DFT results

[r²SCAN] Cs2Sn2O3 (R-3m): high-frequency dielectric constant ε_∞ (r2SCAN) = 4.51
[r²SCAN] ZnMoN₂ (P6₃/mmc): high-frequency dielectric constant ε_∞ (r2SCAN) = 13.50
[r²SCAN] Tl₄Ba₃O₅ (R3m): high-frequency dielectric constant ε_∞ (r2SCAN) = 6.66
[r²SCAN] Ca₂AsCl (R3̄m): high-frequency dielectric constant ε_∞ (r2SCAN) = 5.27
[r²SCAN] plumboselite (Pb₃O₂(SeO₃)) (Cmc2₁): high-frequency dielectric constant ε_∞ (r2SCAN) = 5.04
[r²SCAN] Ag₂SrSiS₄ (I4̄2m): high-frequency dielectric constant ε_∞ (r2SCAN) = 5.81
[r²SCAN] Hg2CdS3 (C2): high-frequency dielectric constant ε_∞ (r2SCAN) = 6.65
[r²SCAN] NaB2F7 (C2): high-frequency dielectric constant ε_∞ (r2SCAN) = 1.60
[r²SCAN] TeO2 (P21/c): high-frequency dielectric constant ε_∞ (r2SCAN) = 4.50; vs measured: TeO2 (alpha, tetragonal paratellurite, P41212): electronic permittivity = 5.38 (single crystal, along c, 300 K, FT-IR reflectance)
[r²SCAN] NaLi2ScBr6 (C2): high-frequency dielectric constant ε_∞ (r2SCAN) = 3.26
[r²SCAN] Na₄BrCl₃ (Pm3̄m): high-frequency dielectric constant ε_∞ (r2SCAN) = 2.49
[r²SCAN] RbLiMgO₂ (C2/m): high-frequency dielectric constant ε_∞ (r2SCAN) = 2.91
[r²SCAN] Li₃Sc(BO₃)₂ (P2₁/c): high-frequency dielectric constant ε_∞ (r2SCAN) = 2.97
[r²SCAN] Ba₁₂Ho₇AlO₂₄ (P1̄): high-frequency dielectric constant ε_∞ (r2SCAN) = 3.96
[r²SCAN] BaCu₂ThSe₄ (Cm): high-frequency dielectric constant ε_∞ (r2SCAN) = 6.69
[r²SCAN] YBS₃ (Pna2₁): high-frequency dielectric constant ε_∞ (r2SCAN) = 6.20
[r²SCAN] Li₂LuScO₄ (P2₁/m): high-frequency dielectric constant ε_∞ (r2SCAN) = 3.75
[r²SCAN] LiSrScF₆ (P2₁/c): high-frequency dielectric constant ε_∞ (r2SCAN) = 2.17
[r²SCAN] wurtzite CdS (P6₃mc): high-frequency dielectric constant ε_∞ (r2SCAN) = 5.38; vs measured: electronic permittivity = 5.38
[r²SCAN] AgBS2 (I-42d): high-frequency dielectric constant ε_∞ (r2SCAN) = 7.04
[r²SCAN] Ba₃Au₂O₆ (C2/m): high-frequency dielectric constant ε_∞ (r2SCAN) = 4.49
[r²SCAN] chalcopyrite CuAlSe₂: high-frequency dielectric constant ε_∞ (r2SCAN) = 6.96; vs measured: electronic permittivity = 6.3 (chalcopyrite, from refractive index squared)
[r²SCAN] LiBF₄ (Cmcm): high-frequency dielectric constant ε_∞ (r2SCAN) = 1.84
[r²SCAN] Y₂NbReN₆ (P2₁): high-frequency dielectric constant ε_∞ (r2SCAN) = 12.43
[r²SCAN] 3R-MoS₂: high-frequency dielectric constant ε_∞ (r2SCAN) = 11.75; vs measured: MoS2 (2H, P63/mmc): electronic permittivity = 15.2 (in the basal plane, infrared reflectivity)
[r²SCAN] KNaAl₂S₄ (I4̄): high-frequency dielectric constant ε_∞ (r2SCAN) = 3.77
[r²SCAN] KYSiS₄ (P2₁): high-frequency dielectric constant ε_∞ (r2SCAN) = 4.30
[r²SCAN] BaAgSb (P6₃/mmc): high-frequency dielectric constant ε_∞ (r2SCAN) = 12.43
[r²SCAN] Sr₂SiO₄ (P3̄m1): high-frequency dielectric constant ε_∞ (r2SCAN) = 3.06
[r²SCAN] Cs2PbF6 (Fm-3m): high-frequency dielectric constant ε_∞ (r2SCAN) = 2.13
[r²SCAN] Cd₃BeS₄ (I4̄2m): high-frequency dielectric constant ε_∞ (r2SCAN) = 5.44
[r²SCAN] Na₂CuAlAs₂ (P4̄m2): high-frequency dielectric constant ε_∞ (r2SCAN) = 9.03